Calculated properties

Compound & Symmetry & System & observed & Method & Remark & Result \\
\hline
beta-NaS & - & ε_biax = +1% in the (0001) plane & - & r2SCAN meta-GGA & - & CBM effective mass 0.55 m_0 \\
ScPb2NbO6 & P4/mmm & - & - & r2SCAN meta-GGA & - & V/N 13.5 Å³/atom \\
ordered Mg0.5Zn0.5Te & P3m1 & - & - & DFT (PBE) & - & ε_s 9.9 \\
Fe5Co4Ni & Cmmm & +2.4% biaxial strain in the (001) plane & - & EAM (force field) & - & V/N 11.5 Å³/atom \\
ZrTiGe2 & Pmma & -1% biaxial strain in the (001) plane & - & DFT (PBEsol) & - & lattice parameter a 7.513 Å; unit cell dimension b 3.783 Å; lattice parameter c 4.787 Å; ρ 6.941 g/cm^3; average nearest-neighbor distance 2.669 Å; shortest Ti–X distance (X in the first shell) 2.668 Å \\
TaNbCN & Pmm2 & - & - & r2SCAN meta-GGA & - & E_form -0.84 eV per atom \\
ordered HgS0.5Se0.5 & Cm & under biaxial strain of +2.4% in the (010) plane, other dimensions fixed & - & Stillinger-Weber (force field) & - & strain-induced change in total energy 12.30 meV per atom; mean in-plane stress (negative in compression) 2.962 GPa \\
Tl2LiSbI6 & Fm-3m & using the Cs2LiSbI6 cell parameters & - & r2SCAN meta-GGA & - & average nearest-neighbor distance 3.243 Å; mean Tl-site bond distance (CN = 12) 4.246 Å \\
ScNbNi2 & Pm & -1.2% uniaxial strain along [100] & - & DFT (PBE) & - & electronic DOS in a window of about ±0.2 eV centered on the Fermi energy 0.714 states/eV per atom; mean carrier speed at the Fermi energy 2.133 10⁵ m/s \\
Ag4CuAl5 & P-6m2 & at p = 4.5 GPa & - & revPBE & - & theoretical E_g 0.00 eV \\
hexagonal WSi2 & - & - & WSi2 (I4/mmm): volume 13.48 Å³/atom (diffraction) & DFT (PBEsol) & - & V/N 13.3 Å³/atom \\
KMnP3O9 & P-6c2 & - & - & PBE+U & - & maximum spin magnetic moment on a single atom 4.670 μB \\
rock-salt ScSe & Fm-3m & +1.6% uniaxial strain along [111] & - & WC & without LO-TO splitting & highest phonon wavenumber at q = 0 (without LO–TO splitting) 239 cm⁻¹ \\
RuFeCl6 & - & two-dimensional structure & - & HSE06 hybrid DFT & doubtful & work function φ 6.29 eV \\
Ca2TiVO6 & P4/mmm & - & - & SCAN & - & electronic DOS in a window of about ±0.2 eV centered on the Fermi energy 0.178 states/eV per atom; electron spin polarization in an energy window around E_F 98.59 %; maximum spin magnetic moment on a single atom 0.952 μB \\
AlBNSb & Cm & -2.25% [010] uniaxial strain & - & LAK & - & theoretical E_g 0.00 eV \\
NiSBr & Pmmn & - & - & rev-vdW-DF2 & - & ρ 4.736 g/cm^3; average nearest-neighbor distance 2.294 Å; lattice parameter a 3.370 Å; unit cell dimension b 4.725 Å; lattice parameter c 7.516 Å; mean Ni-site bond distance (CN = 6) 2.343 Å \\
SnGeSi4 & P3m1 & -1.5% [1-100] uniaxial strain & - & MACE-MPA-0 (machine-learned potential) & - & min. optical phonon freq. at Γ (imag. as negative) 67.31 cm⁻¹ \\
W3AlC2 & P63/mmc & - & - & DFT (PBEsol) & - & lattice parameter a 3.035 Å; lattice parameter c 18.54 Å; ρ 13.53 g/cm^3; average nearest-neighbor distance 2.229 Å; shortest C–X distance (X in the first shell) 2.097 Å; longest C bond length in the first coordination shell 2.177 Å \\
AgIn2 & R3m & at 2 GPa & AgIn2 (I4/mcm) at ambient pressure: volume 22.17 Å³/atom (diffraction) & DFT-LDA & - & V/N 20.6 Å³/atom \\
B5P2As2Sb & Imm2 & - & - & GFN1-xTB (tight binding) & - & arithmetic mean of the Voigt and Reuss shear moduli 117.4 GPa; VRH-averaged elastic modulus E 279.9 GPa; Poisson's ratio (Hill) 0.192; empirically estimated Vickers hardness 17.72 GPa; polycrystalline longitudinal sound velocity 7.962 km s⁻¹; aggregate shear-wave velocity V_S 4.914 km s⁻¹ \\
ScGaS3 & R3c & - & - & DFT (PBE) & - & ρ 3.450 g/cm^3; average nearest-neighbor distance 2.434 Å; lattice parameter a 6.395 Å; lattice parameter c 17.20 Å; mean Sc-site bond distance (CN = 6) 2.574 Å \\
15R-SiC & - & ε_biax = +0.75% in the (0001) plane & - & Tersoff (force field) & - & strain-induced change in total energy 2.109 meV per atom; mean in-plane stress (negative in compression) 4.307 GPa \\
CdGeNSb & P3m1 & - & - & DFT (PBE) & without LO-TO splitting & highest phonon wavenumber at q = 0 (without LO–TO splitting) 615 cm⁻¹ \\
Ti2Sn3O10 & Cmm2 & - & - & HSE06 hybrid DFT & - & theoretical E_g 3.47 eV \\
PbFCl-type CaHBr & - & - & volume 19.62 Å³/atom (diffraction) & r²SCAN+D3(BJ) & - & V/N 19.3 Å³/atom \\
ZrSSe & P63mc & - & ZrSSe (alloy, P-3m1): band gap 1.32 eV (optical absorption) & vdW-DF-cx & - & theoretical E_g 0.53 eV \\
ordered Zr0.5Ti0.5O2 & P-4m2 & at p = 4 GPa & Zr0.5Ti0.5O2 (orthorhombic, Pbcn) at ambient pressure: density 5.15 g/cm³ (theoretical density from unit cell) & DFT (PBE) & - & lattice parameter a 3.495 Å; lattice parameter c 5.201 Å; ρ 5.308 g/cm^3; average nearest-neighbor distance 1.987 Å; shortest Ti–X distance (X in the first shell) 1.958 Å; longest Ti bond length in the first coordination shell 1.958 Å \\
TaSe2 & - & two-dimensional structure & - & DFT (PBE) & - & electronic DOS in a window of about ±0.2 eV centered on the Fermi energy 0.801 states/eV per atom \\
In5AlP2As4 & Pm & ε_biax = -0.8% in the (001) plane & - & DFT (PBE) & - & longest As bond length in the first coordination shell 2.668 Å; strain perpendicular to the (001) plane 0.379 % \\
ordered Cd0.25Zn0.75O & Amm2 & - & - & MACE-MPA-0 (machine-learned potential) & - & E_form -1.43 eV per atom \\
Pb2HfNbO6 & P4/mmm & - & - & DFT-LDA & - & ρ 9.803 g/cm^3; average nearest-neighbor distance 2.178 Å; lattice parameter a 4.043 Å; lattice parameter c 8.100 Å; mean Nb-site bond distance (CN = 6) 2.012 Å \\